## Al₃Ga₂As₅ [I4̄m2], ε_biax = +1.6% in the (001) plane
PBE results
average electron effective mass: 0.06 m_e

## TiBaS₃ [P6₃/mmc]
HSE03 results
calculated VBM–CBM gap: 0.2 eV
measured: band gap 0.35 eV (lowest absorption edge in polarised infrared transmission)

## WGa₃Al₃O₁₂ [R3], pressure: 9 GPa
PET-OMat-S+D3(BJ) (machine-learned potential) results
atomic volume: 9 Å^3/atom

## hexagonal La₂O₃ [P3̄m1], ε_biax = -2% in the (0001) plane
PBEsol results
remark: without LO-TO splitting
highest Γ-point phonon frequency: 443 cm-1
measured: unstrained La2O3 (P-3m1): highest zone-centre phonon 408 cm⁻¹ (single crystal, Raman spectroscopy)

## Cu₂PbS₂ [I4/mmm]
r2SCAN results
B0: 79 GPa

## W3MoS8 [P-6m2], -2.25% biaxial strain in the (0001) plane, other dimensions held
GFN1-xTB (tight binding) results
strain-induced change in total energy: 13.05 meV/atom
average in-plane stress (tensile positive): -5.681 GPa

## V₂YLaO₆ [Pmn2₁], sheared by +3% between the [001] and [100] axes
SevenNet-0 (machine-learned potential) results
strain-induced change in total energy: 1.597 meV/atom
tangential stress: 1.399 GPa

## Al₂CuLi [P3̄m1]
PBEsol results
N(E) within ~0.2 eV of EF: 0.284 states/eV per atom
Fermi velocity averaged over the Fermi surface: 9.271 10⁵ m/s

## CoCuOSe [R3m]
PET-MAD-S 1.6 (machine-learned potential) results
lowest optical-branch frequency at the BZ center (negative for an imaginary mode): 98.80 cm-1

## Ta₂InLuO₈ [P2], ε_biax = +3% in the (001) plane
HSE06@PBE results
calculated VBM–CBM gap: 5.3 eV

## hexagonal diamond Si
r2SCAN results
lowest optical-branch frequency at the BZ center (negative for an imaginary mode): 110.0 cm-1

## Al₇Cu₄Ir [Pmmm]
r2SCAN results
N(E) within ~0.4 eV of EF: 0.304 states/eV per atom